1. Ca8(OH)14Te·H2O (space group P1): r2SCAN+rVV10 formation energy -1.94 eV atom⁻¹
2. Al3WSc2(100) slab (space group P4332): DFT-r2SCAN surface energy per unit area 1.68 J/m^2
3. FeMnYO4 (space group P21/c): DFT-r2SCAN net magnetization 0.00 μ_B/atom
4. Mg5Rh2Pt4Tl (space group P4/mmm): DFT-PBEsol formation energy -0.59 eV atom⁻¹
5. Cd2Pb3Bi (space group I41/amd): DFT-r2SCAN D_calc 10.13 g cm⁻³, energy relative to the most stable decomposition products 70 meV/atom, E_coh 2.08 eV atom⁻¹, electronic DOS g(E_F) 0.41 per eV per atom
6. Nb2FeNiSi2 (space group Pmc21): DFT-r2SCAN B_0 196 GPa
7. Ga2Ag3Te5 (space group C2): DFT-r2SCAN formation energy -0.25 eV atom⁻¹
8. BiLiSeI2 (space group P3c1): r2SCAN+D4 calculated E_g 1.29 eV
9. Pd5As (space group C2/m): DFT-r2SCAN volume 15.1 Å3/atom [measured: Pd5As (C2): volume 14.81 Å³/atom (diffraction)]
10. Ba2La7As3Se4S2 (space group I4/mmm): DFT-r2SCAN B_0 64 GPa
11. Ga2Fe3Mn4 (space group P-1): DFT-r2SCAN B_0 104 GPa
12. Al9Ir3Y2 (space group Cmcm): r2SCAN, from the Fermi surface average plasma frequency 3.29 eV
13. Ta28O33 (space group P4/mmm): DFT-r2SCAN weighted surface energy γ̄ (Wulff shape) 0.60 J/m^2, Wulff area fraction of the main facet family 76 %, flatness of the crystal's equilibrium form 5.92, elongation ratio of the Wulff shape 1, Wulff crystal sphericity 0.56, E_f of a 5 nm nanoparticle -2.160 eV atom⁻¹
14. MoVLiS4 (space group Pmma): DFT-r2SCAN formation energy -1.18 eV atom⁻¹
15. ordered CdTe0.5Se0.25S0.25 (space group R3m): r2SCAN+rVV10 B_0 49 GPa
16. Sc5CuS8 (space group F-43m): DFT-r2SCAN D_calc 3.06 g cm⁻³, energy relative to the most stable decomposition products 40 meV/atom, E_coh 5.36 eV atom⁻¹
17. Co3Ir (space group P63/mmc): DFT-r2SCAN G-modulus 87 GPa, Young's modulus 234 GPa
18. RhY2As2(10-13) slab (space group P63/mmc): DFT-r2SCAN surface energy per unit area 1.08 J/m^2
19. Th2Mg14Bi2O21 (space group C2/m): r2SCAN+U G-modulus 81 GPa, Young's modulus 199 GPa
20. ordered Ge0.75Si0.25Te (space group Pmn21): DFT-HSE06 calculated E_g 0.50 eV
21. ordered CoSb2.25As0.75 (space group R-3): r2SCAN+rVV10 B_0 102 GPa
22. Ta3WNi2 (space group Fmm2): DFT-r2SCAN G-modulus 124 GPa, Young's modulus 320 GPa
23. Ga5ZnNi6 (space group P6/mmm): DFT-r2SCAN net magnetization 0.00 μ_B/atom
24. TaNbV16N18 (space group P-6m2): DFT-PBEsol D_calc 7.17 g cm⁻³, energy relative to the most stable decomposition products 25 meV/atom, electronic DOS g(E_F) 0.14 per eV per atom